DFT results

We ran HSEsol on tetragonal NiPd5Si3 (I-4m2, No. 119) (-0.5% uniaxial strain along [100]) and found that its atomic volume is 14.3 Å3/atom.
We ran PET-MAD-S 1.6+D3(BJ) (machine-learned potential) on CaCu2O2 (I41/amd) and found that its atomic volume is 12.8 Å3/atom.
We ran r²SCAN on trigonal TaNbInC (P-3m1, No. 164) and found that its atomic volume is 15.7 Å3/atom.
When tetragonal Hf2RuNiBi2 (I-42d, No. 122) is calculated with optB88-vdW, the atomic volume is 21.4 Å3/atom.
When monoclinic molybdenum diphosphide (C2/m, No. 12) is calculated with MS1, the atomic volume is 14.5 Å3/atom.
We ran GGA-PBEsol on TaNbMo8 (P4/m) (-1% biaxial strain in the (100) plane) and found that its atomic volume is 15.6 Å3/atom.
We ran GGA-PBEsol on orthorhombic VCrB2 (Amm2, No. 38) (+1.5% biaxial strain in the (001) plane) and found that its atomic volume is 8.7 Å3/atom.
When orthorhombic Pd2Pt4Ge3 (Amm2, No. 38) (-1% uniaxial strain along [010]) is calculated with PET-OMat-S (machine-learned potential), the atomic volume is 15.7 Å3/atom.
When orthorhombic IrIn2 (Fddd, No. 70) (-2.25% uniaxial strain along [100]) is calculated with GGA-PBEsol, the atomic volume is 19.5 Å3/atom.
When Pd8AgAu (P2/m) is calculated with HSE03, the atomic volume is 15.5 Å3/atom.
When B2 CaHg is calculated with r²SCAN, the atomic volume is 26.5 Å3/atom.
When tetragonal niobium monoselenide (P4/nmm, No. 129) is calculated with r²SCAN, the atomic volume is 20.2 Å3/atom.
When MnAl (Pm-3m) (-0.75% uniaxial strain along [111]) is calculated with CHGNet 0.3.0 (machine-learned potential), the atomic volume is 12.9 Å3/atom.
We ran GFN1-xTB (tight binding) on rhombohedral Al4BP5 (R3m, No. 160) and found that its atomic volume is 19.6 Å3/atom.
We ran GGA-PBEsol on Cd2Zn5Te7 (R3m) and found that its atomic volume is 29.7 Å3/atom.
We ran r²SCAN+D3(BJ) on tetragonal Sb3S3O2 (I4/mmm, No. 139) (-1.5% biaxial strain in the (001) plane) and found that its atomic volume is 18.4 Å3/atom.
When monoclinic Na2AlNiO4 (P2/m, No. 10) (at 4 GPa) is calculated with MACE-MPA-0+D3(BJ) (machine-learned potential) (remark: not the ground state), the atomic volume is 9.4 Å3/atom.
We ran GGA-PBEsol on rhombohedral NaBi2TaO6 (R3, No. 146) (R3 order with 100% unlike pairs) and found that its atomic volume is 14.2 Å3/atom.
When tetragonal Ca2ZrS2Se2 (I4/mmm, No. 139) is calculated with PET-MAD-S 1.6 (machine-learned potential), the atomic volume is 25.9 Å3/atom.
Experiment gives unstrained BaMg2Si2O7 (C2/c) a volume of 13.19 Å³/atom (diffraction). We ran rigid-ion Morse (force field) on BaMg2Si2O7 (C2/c) (+4.5% biaxial strain in the (001) plane) and found that its atomic volume is 14.2 Å3/atom.
When tetragonal Sc2VPO8 (I-4m2, No. 119) (at 1.5 GPa) is calculated with r²SCAN, the atomic volume is 11.1 Å3/atom.
When monoclinic C6H3Cl3 (C2/c, No. 15) (at 3 GPa) is calculated with r²SCAN+D3(BJ), the atomic volume is 12.2 Å3/atom.
When orthorhombic PbPd6Bi (Cmmm, No. 65) (Cmmm order) is calculated with MACE-MPA-0 (machine-learned potential), the atomic volume is 17.7 Å3/atom.
When PdV2Se6 (C2/m) is calculated with r²SCAN+D3(BJ), the atomic volume is 19.8 Å3/atom.